DFT results

- TiSnTaSe6 in P3m1, -1% biaxial strain in the (10-10) plane: r²SCAN+D3(BJ) (remark: without LO-TO splitting) highest phonon wavenumber at q = 0 (without LO–TO splitting) 304 1/cm
- monoclinic BaSr2NiO4 in C2/c: r2SCAN volume per atom 16.5 Å^3/atom
- triclinic ScAsS3Se in P1: r2SCAN frequency of the lowest Γ-point optical mode (negative values denote imaginary frequencies) 61.21 1/cm
- trigonal Co3NiCu8 in P-3m1: EAM (force field) volume per atom 11.6 Å^3/atom
- tetragonal silver metaborate in I-42d: PET-MAD-S 1.6 (machine-learned potential) volume per atom 9.2 Å^3/atom
- triclinic CsVOBrCl3 in P1, -1% biaxial strain in the (100) plane: r2SCAN computed direct gap E_g,dir 1.139 eV
- V3B4 in Immm, -1% uniaxial strain along [100]: HISS N(E) within ~0.2 eV of E_F 0.263 states/eV per atom, E_strain 1.808 meV/atom, uniaxial normal stress (compression negative) -7.087 GPa
- tetragonal Lu2PdAg in P4/mmm: HSE06 computed bandgap 0.00 eV
- In3AlP4 in I-42m, -2.4% biaxial strain in the (100) plane, other dimensions held: HSE06 computed bandgap 2.25 eV; vs measured: In3AlP4 (alloy, P63mc): band gap = 2.05 eV (nanostructure, 300 K, cathodoluminescence)
- tetragonal Zr4Ti4SiGe3 in I4mm: PBEsol frequency of the lowest Γ-point optical mode (negative values denote imaginary frequencies) 119.9 1/cm
- orthorhombic RbCN in Pmmn: HSE06 (remark: doubtful) electron band mass 1.15 m_e
- rhombohedral ScGaAl2N4 in R3m: PBEsol heat of formation -1.26 eV atom⁻¹
- tetragonal LaIr2B2N in I4/mmm: r2SCAN room-temperature resistivity 17.6 μΩ-cm
- Zr2P2O in C2/m: MACE-MPA-0 (machine-learned potential) arithmetic mean of the Voigt and Reuss shear moduli 40.71 GPa, VRH-averaged elastic modulus E 104.1 GPa, Hill-averaged Poisson ratio 0.278, speed of sound (longitudinal, polycrystalline) 5.409 km/s, v_t (polycrystal) 2.998 km/s, Debye temperature from elastic wave velocities 372.0 K
- orthorhombic CuGaSSe in I212121, on the lattice of CuInSSe: r2SCAN avg. NN distance r_NN 2.421 Å, average of the 4 shortest interatomic distances from the Ga site 2.450 Å
- hexagonal diplatinum silicide: LDA (remark: doubtful: it includes the strain energy of another functional's geometry) heat of formation -0.64 eV atom⁻¹; vs measured: Pt2Si (I4/mmm): formation enthalpy = -190 kJ/mol (298.15 K, calorimetry)